Simulation summary

HSE06 run on Tl2ZnF4 [I4/mmm, tetragonal] (remark: without LO-TO splitting) finished: top optical phonon = 363 cm⁻¹
r2SCAN+rVV10 run on Li3LuF6 [C2/m, monoclinic] (remark: without LO-TO splitting) finished: top optical phonon = 516 cm⁻¹
r2SCAN run on K3MoO3F3 [R3, rhombohedral] (remark: without LO-TO splitting) finished: top optical phonon = 908 cm⁻¹
r2SCAN+rVV10 run on Sr2H3I [P-3m1] (remark: without LO-TO splitting) finished: top optical phonon = 983 cm⁻¹
r2SCAN run on FeSbSe [P21/c] (remark: without LO-TO splitting) finished: top optical phonon = 321 cm⁻¹
r2SCAN run on diniobium pentoxide (Nb2O5) [C2, monoclinic] (remark: without LO-TO splitting) finished: top optical phonon = 1024 cm⁻¹ [measured: Nb2O5 (H, P2/m): highest zone-centre phonon = 995 cm⁻¹ (298 K)]
r2SCAN+rVV10 run on LiSCN [Pmmn] (remark: without LO-TO splitting) finished: top optical phonon = 2107 cm⁻¹
r2SCAN run on trisodium orthoborate (Na3BO3) [P21/c, monoclinic] (remark: without LO-TO splitting) finished: top optical phonon = 1282 cm⁻¹
r2SCAN run on CsAu3Te2 [P-3m1, trigonal] (remark: without LO-TO splitting) finished: top optical phonon = 197 cm⁻¹
r2SCAN+rVV10 run on KIBrCl [C2/m, monoclinic] (remark: without LO-TO splitting) finished: top optical phonon = 210 cm⁻¹
r2SCAN+rVV10 run on SrCaIBr3 [P21, monoclinic] (remark: without LO-TO splitting) finished: top optical phonon = 193 cm⁻¹
r2SCAN+rVV10 run on LaBi3S6 [Pmc21] (remark: without LO-TO splitting) finished: top optical phonon = 304 cm⁻¹
r2SCAN run on RbNaMg2F6 [Pmm2, orthorhombic] (remark: without LO-TO splitting) finished: top optical phonon = 539 cm⁻¹
r2SCAN run on Ba(N3)2 [C2/m] (remark: without LO-TO splitting) finished: top optical phonon = 2173 cm⁻¹
r2SCAN+rVV10 run on Pb2PoSe [R-3m, rhombohedral] (remark: without LO-TO splitting) finished: top optical phonon = 139 cm⁻¹
r2SCAN+rVV10 run on Tl2ThSn2Te5 [C2/m, monoclinic] (remark: without LO-TO splitting) finished: top optical phonon = 140 cm⁻¹
r2SCAN run on Cu2BrCl [R-3m, rhombohedral] (remark: without LO-TO splitting) finished: top optical phonon = 186 cm⁻¹
r2SCAN+rVV10 run on tin(II) oxide (SnO) [Pca21, orthorhombic] (remark: without LO-TO splitting) finished: top optical phonon = 534 cm⁻¹
r2SCAN run on RbTiF5 [C2/m, monoclinic] (remark: without LO-TO splitting) finished: top optical phonon = 640 cm⁻¹
r2SCAN run on Sr2Ti3O8 [C2/m] (remark: without LO-TO splitting) finished: top optical phonon = 694 cm⁻¹
r2SCAN run on zinc platinocyanide (ZnPt(CN)4) [P-42m, tetragonal] (remark: without LO-TO splitting) finished: top optical phonon = 2268 cm⁻¹
r2SCAN+rVV10 run on 1T'''-moly disulfide (remark: without LO-TO splitting) finished: top optical phonon = 469 cm⁻¹ [measured: MoS2 (P63/mmc): highest zone-centre phonon = 470 cm⁻¹ (300 K, infrared reflectivity)]
r2SCAN run on LiMgBN2 [I-4m2, tetragonal] (remark: without LO-TO splitting) finished: top optical phonon = 1732 cm⁻¹
r2SCAN+rVV10 run on GeI2 [Pnma] (remark: without LO-TO splitting) finished: top optical phonon = 172 cm⁻¹
r2SCAN+rVV10 run on Na4Sb(PO4)3 [R32, rhombohedral] (remark: without LO-TO splitting) finished: top optical phonon = 1249 cm⁻¹
r2SCAN run on CsTaMoO6 [Ima2] (remark: without LO-TO splitting) finished: top optical phonon = 954 cm⁻¹
r2SCAN run on lithium metaplumbate (Li2PbO3) [C2/m, monoclinic] (remark: without LO-TO splitting) finished: top optical phonon = 518 cm⁻¹
r2SCAN+rVV10 run on PdP4S5 [P21/m, monoclinic] (remark: without LO-TO splitting) finished: top optical phonon = 489 cm⁻¹
r2SCAN+rVV10 run on thallium indium sulfide-II (remark: without LO-TO splitting) finished: top optical phonon = 284 cm⁻¹
r2SCAN run on NaGaO2 [Pna21] (remark: without LO-TO splitting) finished: top optical phonon = 755 cm⁻¹
r2SCAN run on scandium trichloride (ScCl3) [R-3, rhombohedral] (remark: without LO-TO splitting) finished: top optical phonon = 356 cm⁻¹
PBEsol run on LiLa2SbO6 [R-3, rhombohedral] (remark: without LO-TO splitting) finished: top optical phonon = 664 cm⁻¹